{"formula": "Mn3Sn2", "sg": "Pnma, No. 62", "case": "(101) face", "xc": "DFT (r2SCAN)", "work function [eV]": 4.40}
{"formula": "HfMn6Ga2Sn4", "sg": "P6/mmm", "xc": "r2SCAN+DMFT at 600 K with a fixed double counting, paramagnetic, from the conductivity under 0.5 eV", "plasma energy from the DMFT conductivity integrated up to 0.5 eV [eV]": 3.28}
{"formula": "Pd5CdAs", "sg": "P4/mmm", "xc": "DFT (r2SCAN)", "line resistivity at 8 nm linewidth and 300 K (square cross-section, r2SCAN with any spin-orbit coupling correction) [μΩ-cm]": 19.6, "Drude relaxation time at 300 K (r2SCAN, with any spin-orbit correction) [fs]": 24.2, "r2SCAN Ziman electron-phonon resistivity at 77 K, SOC-corrected where applicable [μΩ-cm]": 1.55, "plasma energy ħω_p (r2SCAN) [eV]": 4.84, "temperature coefficient of the phonon-limited resistivity at 300 K (r2SCAN, with any spin-orbit correction) [% per K]": 0.353, "maximum-to-minimum directional resistivity ratio from r2SCAN with any spin-orbit coupling correction": 1.17}
{"formula": "Mn3(BO3)2", "sg": "Pnnm", "xc": "Boltzmann equation in the hybrid HSE06", "fractional contribution of the wave-like channel to κ_ph at T = 300 K (BTE, HSE06 force constants) [%]": 13.53, "HSE06 average phonon linewidth-to-frequency ratio at 300 K [%]": 3.1}
{"formula": "ErI6Li2Na", "sg": "C2, No. 5", "xc": "r2SCAN+rVV10", "remark": "4f moments left out", "net magnetic moment μ [Bohr magnetons per atom]": 0.00}
{"formula": "Dy4Hg5Zn2", "sg": "P2/m, No. 10", "xc": "r2SCAN+rVV10", "mass density [g cm⁻³]": 11.62, "decomposition energy (negative if stable) [meV atom⁻¹]": 73, "N(E_F) [per eV per atom]": 0.59}
{"formula": "MnZr4(PO4)6", "sg": "R-3", "xc": "DFT (r2SCAN)", "theoretical electronic band gap [eV]": 3.88}
{"formula": "ZB AsGa", "xc": "r2SCANh", "cell volume per atom [Å³/atom]": 22.6, "measured": "volume = 22.59 Å³/atom (diffraction)"}
{"formula": "As3OSr3Ta", "sg": "Pnma, No. 62", "xc": "DFT (r2SCAN)", "mass density [g cm⁻³]": 5.07, "decomposition energy (negative if stable) [meV atom⁻¹]": -94, "cohesive energy [eV atom⁻¹]": 4.80}
{"formula": "Ba3CuZn3", "sg": "C2/m, No. 12", "xc": "DFT (r2SCAN)", "principal plasma energy ratio ħω_p,mid/ħω_p,max": 0.90, "solar absorption efficiency of a flat surface [%]": 37, "luminous transmittance in daylight (200 nm film) [%]": 0.00, "plasmonic quality factor −ε_1/ε_2 at 555 nm": 0.74, "reflectance at 555 nm [%]": 60, "555 nm reflectivity contrast between light polarizations [points]": 12}
{"formula": "fresnoite-type K2O8V3", "xc": "DFT (r2SCAN)", "mass density [g cm⁻³]": 2.88, "decomposition energy (negative if stable) [meV atom⁻¹]": -11, "cohesive energy [eV atom⁻¹]": 5.54}
{"formula": "GaLiSTe", "sg": "Pna2_1, No. 33", "xc": "DFT (r2SCAN)", "cell volume per atom [Å³/atom]": 24.9}
{"formula": "GdO8V2Y", "sg": "I-4m2, No. 119", "xc": "r2SCAN+U", "remark": "without scattering by spins", "κ_L along a at 300 K (BTE, r2SCAN+U) [W/(m·K)]": 7.28, "b-axis lattice thermal conductivity κ_l at T = 300 K from Boltzmann transport theory at the r²SCAN+U level [W/(m·K)]": 7.28, "lattice thermal conductivity along the c axis at 300 K (BTE, r2SCAN+U) [W/(m·K)]": 8.76, "r2SCAN+U Boltzmann-transport lattice thermal conductivity κ_l along the highest-κ direction at 300 K [W/(m·K)]": 8.76, "orientation-averaged κ_ph at 300 K with all elements monoisotopic (Boltzmann transport, r2SCAN with a Hubbard U correction) [W/(m·K)]": 7.80}
{"formula": "SbSiTe3", "sg": "R-3, No. 148", "xc": "hybrid DFT (HSE06)", "HSE06 minimum same-k energy spacing from the lowest conduction band to the next near the conduction band minimum (up to 5 eV) [eV]": 0.65}
{"formula": "AlO6Sc3", "sg": "Ia-3, No. 206", "xc": "hybrid DFT (HSE06)", "remark": "without LO-TO splitting", "maximum zone-center phonon frequency (no LO-TO splitting) [cm^-1]": 696}
{"formula": "PbBiO2Cl", "sg": "Cmcm", "xc": "DFT (r2SCAN)", "modulus of elasticity in shear [GPa]": 24, "elastic modulus [GPa]": 62}
{"formula": "H3La2O", "sg": "Pn-3m, No. 224", "xc": "r2SCAN+rVV10", "mass density [g cm⁻³]": 5.46, "decomposition energy (negative if stable) [meV atom⁻¹]": 67, "cohesive energy [eV atom⁻¹]": 4.58, "N(E_F) [per eV per atom]": 0.40}
{"formula": "Nb4Sb4Ta", "sg": "I4/m, No. 87", "xc": "r2SCAN+rVV10, for the best-conducting or the mean polarisation", "remark": "above a zero of ε1 at 0.40 eV that is too damped to count", "lowest plasmon energy for the most conductive or the average polarisation [eV]": 18.88}
{"formula": "ordered Mg0.5Hg0.5Te", "sg": "R3m, No. 160", "xc": "Boltzmann equation in r2SCAN", "direction-averaged lattice contribution to the thermal conductivity at 300 K from Boltzmann transport theory at the r2SCAN level [W/(m·K)]": 1.78, "smallest principal value of the lattice thermal conductivity tensor at 300 K from the Boltzmann transport equation with r²SCAN [W/(m·K)]": 1.32, "max-to-min anisotropy ratio of the phonon thermal conductivity at 300 K from r²SCAN BTE calculations": 1.53, "⟨Γ/ω⟩ (phonon BTE, r2SCAN, 300 K) [%]": 5.35, "wave-like tunneling fraction of the lattice thermal conductivity at 300 K from the Boltzmann transport equation with r2SCAN [%]": 3.98}
{"formula": "NbW4", "sg": "R-3m, No. 166", "case": "(12-35) face", "xc": "DFT (r2SCAN)", "work function [eV]": 4.13}
{"formula": "BFe6Si2", "sg": "P-62m, No. 189", "case": "gap: HSE06", "xc": "r2SCAN, with independent particles", "film thickness required to reach an optical density of 3 at 193 nm [nm]": 51, "film n at 193 nm": 2.11, "film extinction coefficient at 193 nm": 2.07}
{"formula": "MgMoN2", "sg": "P6_3/mmc, No. 194", "xc": "Boltzmann equation in r2SCAN+rVV10", "wave-like tunneling fraction of the lattice thermal conductivity at 300 K from the Boltzmann transport equation with r2SCAN [%]": 0.22, "max-to-min anisotropy ratio of the phonon thermal conductivity at 300 K from r²SCAN BTE calculations": 2.20, "smallest principal value of the lattice thermal conductivity tensor at 300 K from the Boltzmann transport equation with r²SCAN [W/(m·K)]": 32.18, "⟨Γ/ω⟩ (phonon BTE, r2SCAN, 300 K) [%]": 0.39, "direction-averaged lattice contribution to the thermal conductivity at 300 K from Boltzmann transport theory at the r2SCAN level [W/(m·K)]": 57.99, "orientationally averaged lattice contribution to the thermal conductivity for a crystallite size of 20 nm at 300 K (vdW-corrected r2SCAN) [W/(m·K)]": 13.92}
{"formula": "CuMoO4-III", "xc": "DFT (r2SCAN)", "theoretical electronic band gap [eV]": 1.24}
{"formula": "Hf3O12Sc4", "sg": "P-1, No. 2", "case": "(10-4) face", "xc": "DFT (r2SCAN)", "surface formation energy [J m-2]": 1.19}